{"compound": "trigonal CoPd3Cu2Sn6", "space_group": "P-3m1, trigonal", "system": "-2% [0001] uniaxial strain", "method": "PBEsol", "volume [Å³ per atom]": 19}
{"compound": "cubic perovskite CaHfO3", "method": "PBE", "density [g cm⁻³]": 6.417}
{"compound": "NiAgCu2", "space_group": "P2/m", "method": "EAM (force field)", "remark": "without LO-TO splitting", "ω_max(Γ) [1/cm]": 252}
{"compound": "NbSe2", "system": "2D sheet, ε_biax = -1.2% in plane", "method": "PBE", "work function Φ [eV]": 5.5}
{"compound": "BaAlAsO3F2", "space_group": "P-62c", "method": "PBEsol", "calculated energy band gap [eV]": 2.3}
{"compound": "tetragonal Gd2O3", "space_group": "P-4m2, tetragonal", "method": "MACE-MPA-0 (machine-learned potential)", "ΔEf [eV atom⁻¹]": -3.4, "measured": "Gd2O3 (Ia-3): formation enthalpy = -1819.6 kJ/mol (298.15 K)"}
{"compound": "matlockite-type SrFCl", "space_group": "P4/nmm", "system": "-1.5% uniaxial strain along [100]", "method": "PET-MAD-S 1.6 (machine-learned potential)", "energy difference ΔE with respect to the unstrained lattice [meV/atom]": 0.956, "uniaxial normal stress (compression negative) [GPa]": -0.996}
{"compound": "HgCdS2", "space_group": "P3m1", "method": "LDA", "B0 [GPa]": 79}
{"compound": "tetragonal Sc2Se2Te", "space_group": "I-4m2, tetragonal", "method": "SevenNet-0 (machine-learned potential)", "softest optical mode frequency at q = 0 (negative if unstable) [1/cm]": 41.31}
{"compound": "AgInTe2", "space_group": "P-4m2", "method": "PBE+D3(BJ)", "volume [Å³ per atom]": 33, "measured": "AgInTe2 (I-42d): volume = 33.02 Å³/atom (diffraction)"}
{"compound": "monoclinic ordered Sn0.1Si0.4Ge0.5", "space_group": "Cm, monoclinic", "method": "LDA", "calculated Eg (direct) [eV]": 0.521}
{"compound": "tetragonal Y2O2Te", "space_group": "I4/mmm, tetragonal", "method": "MACE-MPA-0 (machine-learned potential)", "volume [Å³ per atom]": 19}
{"compound": "tetragonal ordered Nb0.5Ta0.5Co", "space_group": "P4/mmm, tetragonal", "method": "PBE", "remark": "doubtful", "density of states within about 0.2 eV of the Fermi energy [states/eV per atom]": 0.708, "electron spin polarization in an energy window around EF [%]": 15.15, "ρλ figure of merit for c-axis transport [10⁻¹⁶ Ω m²]": 12.86}
{"compound": "Ta5NbC2N4", "space_group": "Cm", "method": "PET-OMat-S (machine-learned potential)", "B0 [GPa]": 292}
{"compound": "SnZnTe2", "system": "2D sheet, ε_biax = +1.5% in plane", "method": "PBE", "softest optical mode frequency at q = 0 (negative if unstable) [1/cm]": 23.01}
{"compound": "monoclinic Ge3Sb2S3Te3", "space_group": "Cm, monoclinic", "system": "ε_biax = -1.5% in the (100) plane", "method": "r2SCAN", "first-shell Te bond distance (max.) [Å]": 3.353, "relative change in the (100) interplanar spacing [%]": 0.941}
{"compound": "Sc2Ni2SnTe", "space_group": "R3m", "method": "GW (G0W0@PBE)", "calculated Eg (direct) [eV]": 1.046}
{"compound": "1T-SnSSe", "system": "+1% (0001) biaxial strain, out-of-plane dimension fixed", "method": "PBE+D3(BJ)", "calculated energy band gap [eV]": 0.7, "measured": "SnSSe (alloy, P-3m1): band gap = 1.59 eV (nanostructure, diffuse reflectance)"}
{"compound": "ordered TiS0.25Se1.75", "system": "2D sheet, in the Sn4SSe7 lattice", "method": "HSE06", "VBM depth below vacuum [eV]": 6.3}
{"compound": "rutile GeO2", "space_group": "P42/mnm, tetragonal", "method": "MACE-MPA-0+D3(BJ) (machine-learned potential)", "elastic modulus C44 [GPa]": 143.8, "Voigt-Reuss-Hill Poisson ratio ν_VRH": 0.242, "speed of sound (longitudinal, polycrystalline) [km/s]": 8.069, "vt (polycrystal) [km/s]": 4.707, "θD^el [K]": 732.3, "measured": "C44 = 161.5 GPa (rutile structure, 298 K), Poisson's ratio = 0.26 (tetragonal), longitudinal speed of sound = 8.56 km/s (rutile, 293 K, Hill average of single-crystal elastic constants, ultrasonic pulse), transverse speed of sound = 4.85 km/s (rutile, polycrystal), Debye temperature = 870 K (tetragonal)"}
{"compound": "orthorhombic perovskite BaTiO3", "method": "PBE", "first-shell Ba bond distance (max.) [Å]": 3.067}
{"compound": "orthorhombic GaAlNAs", "space_group": "P2221, orthorhombic", "method": "PBE", "volume [Å³ per atom]": 17}
{"compound": "orthorhombic SrPbTi2O6", "space_group": "Imm2, orthorhombic", "system": "-1.5% [001] uniaxial strain", "method": "PBE", "maximum zone-centre vibrational frequency of the computational cell [1/cm]": 794.3, "energy difference ΔE with respect to the unstrained lattice [meV/atom]": 1.197, "uniaxial normal stress (compression negative) [GPa]": -2.039}
{"compound": "monoclinic FeCoSn2", "space_group": "P2/m, monoclinic", "method": "PBE", "cell length a [Å]": 5.163, "b [Å]": 4.333, "cell parameter along the c axis [Å]": 9.392, "angle β between the conventional lattice vectors a and c [degrees]": 90.20}